Compound; Space group; Case; experiment; Theory; Remark; Result
WMoS2Se2; P-3m1; -0.5% uniaxial strain parallel to [1-100]; WMoS2Se2 (alloy, P63/mmc): optical gap 1.74 eV (nanostructure, UV-Vis absorbance); PBE+D3(BJ); -; theoretical band gap 0.30 eV
RuNiGe; P63/mmc; -; -; DFT-PBEsol; -; formation energy -0.12 eV/atom
NiAg2Al5; Pmm2; -2.4% biaxial strain in the (001) plane; -; DFT-PBEsol; -; "longest distance from Ag to its first shell of neighbours 2.962 Å; strain normal to the (001) plane 4.031 %"
K2NiF4-type Sr2TiO4; -; at 4 GPa; -; revPBE; -; theoretical smallest direct gap 2.217 eV
CuPt-ordered GaP0.5As0.5; R3m; -1.5% uniaxial strain parallel to [0001]; -; DFT-PBE; -; mean transverse strain 0.269 %
HgCd3S3Se; P3m1; -; -; DFT-PBE; -; bulk modulus 50 GPa
CrGaS2Br2; -; sheet; -; DFT-r2SCAN; doubtful; electron affinity 5.53 eV
rock-salt AlN; -; -1% uniaxial strain parallel to [111]; -; MEAM (force field); -; lowest optical phonon at the zone centre (negative if imaginary) 456.8 cm⁻¹
Na2TaNbO6; P4/mmm; -4.5% biaxial strain in the (001) plane; -; DFT-PBEsol; -; volume 11.4 Å³/atom
Pb2HfRuO6; I4mm; -; -; MACE-MPA-0 (machine-learned potential); without LO-TO splitting; highest zone-center phonon frequency 752 cm-1
CuPt-ordered InP0.5As0.5; R3m; -; -; DFT-PBEsol; -; "density 5.199 g/cm³; mean distance to the nearest neighbour 2.570 Å; lattice constant a 4.231 Å; lattice constant c 20.74 Å; shortest distance from In to another atom 2.549 Å"
ZrSiC2; P6_3mc; -; -; DFT-r2SCAN; -; formation energy -0.14 eV/atom
LiHgAs3O6; R3; -; -; HSE06@PBE; -; theoretical smallest direct gap 3.463 eV
Pb2ZrRuO6; Pmm2; -; -; SevenNet-0 (machine-learned potential); -; formation energy -1.69 eV/atom
ScCu3S3; R-3; -; -; MACE-MPA-0 (machine-learned potential); -; volume 16.6 Å³/atom
Sr2NbTiO6; P4/mmm; [110]–[001] shear strain: +2.25%; -; DFT (LDA); -; theoretical band gap 0.00 eV
Pb3HfTi2O9; Cmmm; -; -; DFT-PBE; -; volume 13.2 Å³/atom
CsRbSnBr6; F-43m; -; -; r2SCAN+D3(BJ); doubtful; hole mass (harmonic mean over directions) 1.131 m_e
SnPbSi2P2As2; Cm; -; -; DFT-PBEsol; -; "density 6.333 g/cm³; mean distance to the nearest neighbour 2.588 Å; lattice constant a 6.437 Å; lattice constant b 3.733 Å; lattice constant c 26.01 Å; β of the conventional cell 94.73 °"
GdCo4B4; P4_2/nmc; +2.4% uniaxial strain parallel to [110]; -; DFT-PBE; -; theoretical band gap 0.00 eV
Li2NbAsO6; R3; -; -; DFT-PBEsol; -; mean electron effective mass 1.10 m_e
ordered AlP0.5As0.5; R3m; under biaxial strain of +2% in the (0001) plane; -; GW (G0W0@PBEsol); -; theoretical band gap 1.99 eV
ordered Hf0.5Ti0.5O2; P4/nbm; -; -; DFT-r2SCAN; doubtful; mean electron effective mass 3.42 m_e
Ba2NiSn2O7; P1; -; -; PBE+U; -; largest spin moment on one atom 1.800 μB